Calculations on CsPH [C2/m] (on the lattice of CsAsH) with r2SCAN50 yield a calculated electronic band gap of 3.6 eV. Calculations on LiZrCoPb [P4/nmm] with r2SCAN meta-GGA yield a calculated electronic band gap of 0.0 eV. Calculations on In₂Al₄As₅Sb [P3m1] with DFT (PBEsol) yield a calculated electronic band gap of 0.4 eV. With HSE06 hybrid DFT, we obtain for Mg₃Al₂S₆ [R3] a calculated electronic band gap of 4.1 eV. With HSE06 hybrid DFT, we obtain for NbGeO₄ [Cmmm] a calculated electronic band gap of 0.0 eV. With B1WC, we obtain for Ag₄SiGeS₆ [P1] a calculated electronic band gap of 1.9 eV. Calculations on Zr₂NbSi₂ [P4/mbm] with MS2 yield a calculated electronic band gap of 0.0 eV. With r2SCAN meta-GGA, we obtain for Na₂CuAsO₄ [P1] (lattice fixed to that of Ag₂CuAsO₄) a calculated electronic band gap of 0.9 eV. With HSE06 hybrid DFT, we obtain for Sc₄SbS₂ [Cmcm] ((001) plane strained biaxially by -3%) a calculated electronic band gap of 0.0 eV. With rev-vdW-DF2, we obtain for Nb₄Se₃S₅ [Cm] (ordering with Cm symmetry, 58% of pairs unlike) a calculated electronic band gap of 0.0 eV. Calculations on Mo₂VTe₄ [P-1] with r2SCAN meta-GGA (remark: doubtful) yield a calculated electronic band gap of 0.4 eV. With HSE06+D3(BJ), we obtain for C₂₂H₁₂N₂O₂S [P-1] (pressurized to 4 GPa) a calculated electronic band gap of 1.1 eV. With HSEsol, we obtain for MnSbS₂Br [C2/m] ((001) plane strained biaxially by -3%) a calculated electronic band gap of 2.1 eV. Calculations on HfTiO4 [Cmmm] (on the lattice of HfGeO4) with HSE06 hybrid DFT yield a calculated electronic band gap of 3.9 eV. Measurements on HfTiO4 (orthorhombic, Pbcn) find an optical gap of 3.42 eV (film, annealed, indirect allowed transition, XPS Hf:Ti 0.38:0.62, optical absorption). With BLYP, we obtain for Sr2ZnPAs [Cmc21] a calculated electronic band gap of 0.5 eV. Calculations on NdPt₂Zn₃ [P6/mmm] with r2SCAN meta-GGA yield a calculated electronic band gap of 0.0 eV. Calculations on chalcopyrite BeGeN₂ with GLLB-SC yield a calculated electronic band gap of 5.4 eV. Measurements on BeGeN2 (Pmc21) find a band gap of 4.9 eV (powder, diffuse reflectance). Calculations on Ta₅Ru [Cmmm] (sheared by +4.5% between the [010] and [100] axes) with revTPSS yield a calculated electronic band gap of 0.0 eV. Calculations on WTeO6 [P-3] with DFT (PBEsol) yield a calculated electronic band gap of 1.5 eV. Calculations on MnCu2Ga [P4/mmm] with DFT (PBEsol) (remark: not the ground state; doubtful: it relaxed to a cell whose proportions differ from the given one's by over 8%) yield a calculated electronic band gap of 0.0 eV. With r2SCAN meta-GGA, we obtain for LaY₂RhPd₂Ge₃ [Amm2] a calculated electronic band gap of 0.0 eV. Calculations on AuAg [Pm-3m] with HSE03 yield a calculated electronic band gap of 0.0 eV. Calculations on TiS (titanium monosulphide) [P-6m2] (pressurized to 16 GPa) with PBEsol+DMFT yield a calculated electronic band gap of 0.0 eV. With HSE12, we obtain for C₄N₅S₃ [P-1] (uniaxial [010] strain of -2%) a calculated electronic band gap of 0.0 eV.